Sc5Pb3 (P63/mcm): theory against experiment

### Formation energy
| source | value | notes |
|---|---|---|
| r²SCAN | -0.596 eV/atom | calculated |
| rVV10 | -0.404 eV/atom | calculated |
| GGA-PBE | -0.47 eV/atom | calculated |
| r2SCANh | -0.623 eV/atom | calculated |
| GGA-PBEsol | -0.538 eV/atom | calculated |
| HSE06, corrected for spin-orbit coupling | -0.591 eV/atom | calculated |
| DFT-LDA | -0.576 eV/atom | calculated |
| optB86b-vdW | -0.512 eV/atom | calculated |
| AM05 | -0.517 eV/atom | calculated |
| r2SCAN+D3 | -0.618 eV/atom | calculated |
| PET-OMat-S (machine-learned potential) | -0.472 eV/atom | calculated |
| PBE0 | -0.578 eV/atom | calculated |
| HSE | -0.573 eV/atom | calculated |
| optB88-vdW | -0.497 eV/atom | calculated |
| expt. | -490 kJ/mol, or -0.635 eV per atom | formation enthalpy, give or take 0.03, by direct synthesis calorimetry |
| expt. | -490.4 kJ/mol, or -0.6353 eV/atom | formation enthalpy, high-temperature direct synthesis calorimetry |